| Compound | Space group | System | Theory | Calculated bandgap [eV] | observed |
|---|---|---|---|---|---|
| TiO2 | P42/nmc | on the lattice of HfO2 | HSEsol | 3.12 | unstrained TiO2 (phase not stated): band gap 3.0 eV (298 K) |
| WS2 | P63/mmc | +0.5% biaxial strain in the (0001) plane | GW (G₀W₀@LDA) | 1.33 | unstrained WS2 (layer-type, P63/mmc): band gap 1.35 eV |
| LiInS2 | R3m | - | optB88-vdW | 0.61 | LiInS2 (Pna21): band gap 3.56 eV (295 K, optical transmittance) |
| tetragonal ordered Ge0.5Si0.5O2 | #141 | lattice fixed to that of HfSiO4 | DFT (PBEsol) | 0.00 | - |
| monoclinic Co2AgAl3 | #8 | pressurized to 4.5 GPa | DFT (PBEsol) | 0.00 | - |
| monoclinic In2GaSb3N6 | #8 | - | AM05 | 0.76 | - |
| tetragonal TaO2F | #131 | ε_biax = -1.5% in the (001) plane | SCAN | 2.45 | unstrained TaO2F (perovskite-type with empty A site, Pm-3m): band gap 4.1 eV (powder, diffuse reflectance) |
| trigonal Sc2Ge2Te5 | #164 | ε_biax = +1.5% in the (0001) plane | HSE06 hybrid DFT | 1.04 | - |
| Sn3ZnO4 | Pmm2 | - | DFT-LDA | 0.55 | - |
| SnSiO4 | P2 | +1.6% biaxial strain in the (100) plane | DFT (PBEsol) | 2.21 | - |
| tetragonal PdNi9Al2 | #123 | - | DFT (PBE) | 0.00 | - |
| trigonal Sr3SiSe | #156 | - | HSEsol | 0.93 | - |
| triclinic LiBH8O7 | #2 | - | HSE06@PBE | 6.36 | - |
| monoclinic W3MoTeSe7 | #6 | ε_biax = +3% in the (001) plane | DFT-LDA | 0.00 | - |
| monoclinic Hf3Si3N8 | #6 | - | revTPSS | 2.26 | - |
| Zn3CdS2SeTe | Cm | +1.5% biaxial strain in the (001) plane | HSE06@PBE | 1.27 | - |